First-principles data

[HSE06 hybrid DFT] ScTaO₄ (scandium tantalum oxide) in P4̄m2, no. 115: calculated bandgap energy = 4.07 eV
[HSE06 hybrid DFT] CsRbI2 in P4/mmm: calculated bandgap energy = 4.60 eV
[TASK] InGaAlP₃ (indium gallium aluminum phosphide) in P3m1, no. 156, (0001) in-plane biaxial strain of +1%: calculated bandgap energy = 2.07 eV
[HSE06 hybrid DFT] KO₃Cl phase II: calculated bandgap energy = 6.87 eV; vs measured: KO3Cl (P21/m): band gap 8.0 eV (reflection and photoemission yield spectra)
[vdW-DF] Si₃CGe₂ in P3m1, no. 156, (101̄0) in-plane biaxial strain of -0.5%: calculated bandgap energy = 0.00 eV
[DFT (PBE)] CuMg₄As₃ (copper magnesium arsenide) in P6̄m2, no. 187, P = 4 GPa: calculated bandgap energy = 0.00 eV
[DFT-LDA] ordered Hf₀.₅Ti₀.₅STe₀.₂₅Se₀.₇₅, freestanding sheet, uniaxial strain ε_xx = -1.5%, x ∥ shortest lattice vector: calculated bandgap energy = 0.00 eV
[LDA+SOC] Bi₂Lu₂AsCl in P3m1, no. 156, P = 3 GPa: calculated bandgap energy = 0.00 eV
[PBE0] PX-phase TiPbO₃, uniaxial strain ε = +2% along [110]: calculated bandgap energy = 4.42 eV
[HSE06@PBE] KNbWO₆ (potassium niobium tungsten oxide) in Imma, no. 74: calculated bandgap energy = 4.54 eV
[PBE0@PBE] ordered GaTe₀.₅Se₀.₅ in P6₃mc, no. 186, (0001) in-plane biaxial strain of +3%, no out-of-plane cell relaxation (remark: doubtful: the step to a band edge, which was taken from another method's bands, may not hold here): calculated bandgap energy = 0.67 eV; vs measured: GaTe0.5Se0.5 (alloy, monoclinic, C2/m): band gap 1.8 eV (nanostructure, photoluminescence)
[DFT (PBE)] LaLuPCl in R3m, no. 160, lattice fixed to that of LuYPCl: calculated bandgap energy = 0.00 eV
[HSE06@PBE] Si₆GeC₅ in P31m, no. 157, (0001) in-plane biaxial strain of +2%, no out-of-plane cell relaxation: calculated bandgap energy = 2.19 eV
[DFT-LDA] ordered In₀.₅Ga₀.₅S in R3m, no. 160: calculated bandgap energy = 0.70 eV
[PBE+D3(BJ)] tetragonal BiOI in P4/nmm, no. 129: calculated bandgap energy = 1.60 eV; vs measured: band gap 1.7 eV (powder, diffuse-reflectance absorption edge)
[DFT-LDA] α-Ga₄GeO₈, under +4.5% shear between [010] and [001]: calculated bandgap energy = 2.12 eV
[DFT-LDA] ordered PbZr₀.₅Ti₀.₅O₃ in Amm2, no. 38, uniaxial strain ε = +1% along [100]: calculated bandgap energy = 2.17 eV
[HSE06 hybrid DFT] Pb3HfTi2O9 in P4mm: calculated bandgap energy = 2.88 eV
[LAK] ordered W₀.₅Mo₀.₅O₃ in P4/nmm, no. 129: calculated bandgap energy = 0.25 eV
[r2SCAN meta-GGA] Mg₂TlIn intermetallic in F4̄3m, no. 216: calculated bandgap energy = 0.00 eV
[PBE+D3(BJ)] ordered CdSe₀.₅Te₀.₅ in R3m, no. 160, (0001) in-plane biaxial strain of +3%: calculated bandgap energy = 0.33 eV
[HSE06 hybrid DFT] SrAl2HfO6 in P4/mmm: calculated bandgap energy = 3.52 eV
[DFT-LDA] TaMoSe₄ (tantalum molybdenum selenide), freestanding sheet, uniaxially strained in-plane by +2%, normal to a shortest lattice vector, remaining dimensions unchanged: calculated bandgap energy = 0.00 eV
[DFT (PBEsol)] MgZn₂Te₃ (magnesium zinc telluride) in Cm, no. 8: calculated bandgap energy = 1.27 eV
[BLYP] AlY₂BN₄ in Cm, no. 8: calculated bandgap energy = 1.96 eV
[SCAN] Ge₂Ga₂S₅ in P3̄m1, no. 164: calculated bandgap energy = 0.00 eV
[RPBE] NaNbOH3 in P-1, at 9 GPa: calculated bandgap energy = 0.00 eV
[HSE06+D3(BJ)] B1 BaSe: calculated bandgap energy = 2.88 eV; vs measured: band gap 3.6 eV
[DFT-LDA] FeSi-type RuSi in P213, -1.5% biaxial strain in the (001) plane (remark: doubtful: the gap is so narrow that the bands may be crossed or inverted): calculated bandgap energy = 0.10 eV; vs measured: unstrained RuSi (P213): band gap 0.31 eV (activated resistivity)
[GW (G0W0@PBE)] cubic LaAlO3 in Pm-3m, -2.25% biaxial strain in the (001) plane: calculated bandgap energy = 4.22 eV; vs measured: unstrained LaAlO3 (perovskite): band gap 5.6 eV (d-state bandgap)
[r2SCAN meta-GGA] ordered Ga₀.₅Al₀.₅Sb in R3m, no. 160: calculated bandgap energy = 0.63 eV
[HSE06 hybrid DFT] CsTlTiF₆ (cesium thallium titanium fluoride) in P3m1, no. 156: calculated bandgap energy = 5.36 eV